Simulation summary

PBEsol gives ordered Cs₁.₅Rb₀.₅S in P4̄m2, No. 115 (under 0.5 GPa pressure) a volume of 40.4 Å³/atom. LAK gives MgCd₂HgTe₄ in P4̄2m, No. 111 a volume of 36.9 Å³/atom. When MgV2O6 (C2/m) is measured, the volume is 11.28 Å³/atom (diffraction). PBEsol gives MgV₂O₆ in C2/m, No. 12 (remark: doubtful: the cells may differ in a second way, such as a distortion that only some of them made, so their differences needn't come from the stated change) a volume of 13.1 Å³/atom. As measured, YSeF (Pnma) has a volume of 21.28 Å³/atom (diffraction). PET-MAD-S 1.6 (machine-learned potential) predicts that YSeF in P6₃/mmc, No. 194 has a volume of 18.4 Å³/atom.